{"compound": "Hg3ZnS4", "space_group": "#38", "method": "PBEsol", "volume [A^3/atom]": 23.8}
{"compound": "Fe3Al", "space_group": "Fm-3m", "system": "+1.5% uniaxial strain along [110]", "method": "r2SCAN", "remark": "doubtful: the cells may differ in a second way, such as a distortion that only some of them made, so their differences needn't come from the stated change", "volume [A^3/atom]": 12.0}
{"compound": "Mg2ZrTiO6", "space_group": "#146", "system": "(11-20) biaxial strain, ε = +1.2%", "method": "HSE06", "computed lowest direct bandgap [eV]": 5.217}
{"compound": "AgScSiSe4", "space_group": "#82", "method": "PBEsol", "directionally averaged hole effective mass (harmonic mean) [m₀]": 1.944, "Hill-averaged shear modulus GH [GPa]": 9.34, "aggregate Young's modulus Y (VRH) [GPa]": 25.60, "elastic modulus C11 [GPa]": 46.06, "elastic modulus C12 [GPa]": 37.46}
{"compound": "K2AgLaCl6", "space_group": "#225", "method": "PBEsol", "remark": "without LO-TO splitting", "maximum zone-center phonon frequency (no LO-TO splitting) [1/cm]": 299}
{"compound": "LaPd5Al4", "space_group": "#123", "method": "rev-vdW-DF2", "remark": "doubtful: it includes the strain energy of another functional's geometry", "heat of formation [eV per atom]": -0.81}
{"compound": "Pb2SnS3", "space_group": "Pmmn", "method": "PBEsol", "θD from elastic constants [K]": 231.0}
{"compound": "YOF", "space_group": "#129", "method": "PBEsol", "volume [A^3/atom]": 11.4, "measured": "YOF (R-3m): volume 13.10 Å³/atom (diffraction)"}
{"compound": "Ta2ReS2Se4", "space_group": "#156", "method": "r²SCAN+D3(BJ)", "computed band-gap energy [eV]": 0.00}
{"compound": "PuGa", "space_group": "#166", "method": "PBEsol", "remark": "not the ground state", "incompressibility [GPa]": 66}
{"compound": "SnSi3O8", "space_group": "#5", "system": "(001) biaxial strain, ε = +3%", "method": "MACE-MPA-0+D3(BJ) (machine-learned potential)", "mean in-plane stress σ∥ (positive = tensile) [GPa]": 0.931}
{"compound": "Cs2PuCl6", "space_group": "#164", "method": "HSE06", "net spin moment [μ_B/atom]": 0.44}
{"compound": "ScSeF", "space_group": "#59", "method": "r²SCAN+D3(BJ)", "remark": "doubtful", "directionally averaged hole effective mass (harmonic mean) [m₀]": 0.476}
{"compound": "Ga2Te5", "space_group": "#87", "system": "sheared by +3.38% between the [001] and [100] axes", "method": "RS-DDH", "computed lowest direct bandgap [eV]": 1.530, "measured": "Ga2Te5 (I4/m): smallest direct gap 1.36 eV (film, optical absorption corrected for scattering)"}
{"compound": "WSe3", "space_group": "C2/m", "method": "PBEsol", "d_avg (Se site to first-shell neighbours) [angstrom]": 2.476}
{"compound": "LaOs4As12", "space_group": "Im-3", "method": "r2SCAN", "near-Fermi-level density of states (DOS, window half-width ≈ 0.4 eV) [states/eV per atom]": 0.581}